{"formula": "PtGaAl₄", "sg": "Fddd", "case": "neutral platinum interstitial, supercell size: 24 atoms", "xc": "DFT (PBEsol)", "density of states within about 0.4 eV of the Fermi level [states/eV per atom]": 0.216}
{"formula": "YPd₄Al₃", "sg": "R3̄m", "case": "neutral vacant aluminum site (7-fold site), 32-atom cell, μi = μi(pure element)", "xc": "HSE06 hybrid DFT", "remark": "doubtful: it includes the strain energy of another functional's geometry", "formation energy [eV]": 2.36}
{"formula": "HPbSeBr", "sg": "C2/m", "case": "neutral hydrogen interstitial, supercell size: 24 atoms", "xc": "r²SCAN+rVV10", "remark": "doubtful", "net spin moment of the cell [μB]": 1, "largest spin moment on one atom [μB]": 0.330}
{"formula": "A15 Fe", "sg": "Pm3̄n", "case": "(001) slab, thickness t = 7.2 Å", "xc": "EAM (force field)", "surface energy [J/m²]": 2.19, "measured": "Fe (phase not stated): mean surface energy = 2 J/m² (high temperature, creep of wires)"}
{"formula": "ScNi₅Al₄", "sg": "P4/mmm", "case": "(110) slab, thickness t = 8.2 Å", "xc": "HSE06 hybrid DFT", "remark": "doubtful: it includes the strain energy of another functional's geometry", "surface energy [J/m²]": 1.57}
{"formula": "Cs2CaCl2I2", "sg": "I4/mmm", "case": "Br substituting for I, 1 in 10", "xc": "HSE06 hybrid DFT", "substitution energy [eV]": -0.49}
{"formula": "Ca2Pt4NiGe3", "sg": "P-4m2", "case": "neutral Ge-on-Pt antisite (site 3 of 3), 30-atom cell", "xc": "r2SCAN meta-GGA", "mean outward shift of the defect site's first shell of neighbours [Å]": -0.077, "largest shift of a host atom [Å]": 0.277}
{"formula": "tetragonal LaNbO₄", "xc": "r2SCAN meta-GGA", "calculated widest gap near the Fermi level [eV]": 4.670, "calculated gap between filled and empty levels [eV]": 4.670, "measured": "LaNbO4 (monoclinic fergusonite, C2/c): band gap = 4.35 eV (powder, UV-vis diffuse reflectance)"}
{"formula": "ordered Zr₀.₈Ti₀.₂Zn", "sg": "P4/mmm", "case": "(110) slab, thickness t = 9.2 Å", "xc": "HISS", "calculated band gap [eV]": 0.00}
{"formula": "Au₄InSi", "sg": "P1̄", "case": "(100) slab, thickness t = 13.4 Å", "xc": "DFT (PBEsol)", "remark": "doubtful: the cells may differ in a second way, such as a distortion that only some of them made, so their differences needn't come from the stated change", "density of states within about 0.2 eV of the Fermi level [states/eV per atom]": 0.332}
{"formula": "CaBi2ZrO6", "sg": "R3", "case": "neutral O interstitial, 30-atom cell", "xc": "HSE06 hybrid DFT", "largest shift of a host atom [Å]": 0.481}
{"formula": "MoVSe4", "sg": "P-3m1", "xc": "r²SCAN+D3(BJ)", "density of states within about 0.4 eV of the Fermi level [states/eV per atom]": 0.156, "spin polarisation near the Fermi level [%]": -23.42, "largest spin moment on one atom [μB]": 1.089}
{"formula": "Zr₂MoB₆", "sg": "P6/mmm", "case": "(101̄0) slab, thickness t = 18.6 Å", "xc": "DFT (PBEsol)", "calculated band gap [eV]": 0.00}
{"formula": "Ir₇Pt", "sg": "Fm3̄m", "case": "neutral platinum antisite on the iridium site (next to 10 Ir and 2 Pt), 32-site supercell, μ_Pt at the Pt-rich limit", "xc": "DFT (PBEsol)", "formation energy [eV]": 0.11}
{"formula": "RbLi2AcBiSb", "sg": "C2/m", "xc": "r²SCAN+D3(BJ)", "hole mass (harmonic mean over directions) [m_e]": 0.277, "energy of mixing from RbLi2AcBi2 and RbLi2AcSb2 in the P-3m1 structure [meV/atom]": 0.669}
{"formula": "AgMnBr₃", "sg": "C2/m", "case": "neutral manganese antisite on the silver site, supercell size: 30 atoms", "xc": "DD-r²SCANH", "calculated widest gap near the Fermi level [eV]": 2.935, "calculated gap between filled and empty levels [eV]": 0.948, "net spin moment of the cell [μB]": 34, "largest spin moment on one atom [μB]": 4.582}
{"formula": "Pd₂AuSe₃", "sg": "P3̄m1", "case": "neutral vacant gold site, 36-atom cell, μi = μi(pure element)", "xc": "DFT (PBEsol)", "formation energy [eV]": 0.44}
{"formula": "CaMgGa₃", "sg": "I4̄m2", "case": "(100) slab, thickness t = 4.2 Å", "xc": "AM05", "calculated band gap [eV]": 0.00}
{"formula": "Rh₃Sn", "sg": "I4/mmm", "xc": "SCAN+rVV10", "density of states within about 0.2 eV of the Fermi level [states/eV per atom]": 1.263, "mean Fermi velocity [10⁵ m/s]": 2.146}
{"formula": "ordered Cd₀.₆₂₅Hg₀.₃₇₅O", "sg": "P1", "xc": "rev-vdW-DF2", "mean electron effective mass [electron masses]": 2.21}
{"formula": "SnSSe", "sg": "P2/m", "case": "sheet, 1 layer", "xc": "r²SCAN+D3(BJ)", "ionization potential [eV]": 6.49}
{"formula": "TiPtO₄", "sg": "I4₁md", "xc": "MACE-MPA-0+D3(BJ) (machine-learned potential)", "remark": "without LO-TO splitting", "highest zone-center phonon frequency [cm⁻¹]": 721}
{"formula": "Sc₃URe₈", "sg": "P3m1", "xc": "DFT-LDA", "remark": "doubtful: it includes the strain energy of another functional's geometry", "energy of mixing from URe2 and ScRe2 in the P63/mmc structure [meV/atom]": 45.54}
{"formula": "BaPdGe2", "sg": "R-3m", "case": "(11-20) surface, 12.8 Å film", "xc": "HSE12s", "density of states within about 0.2 eV of the Fermi level [states/eV per atom]": 0.364}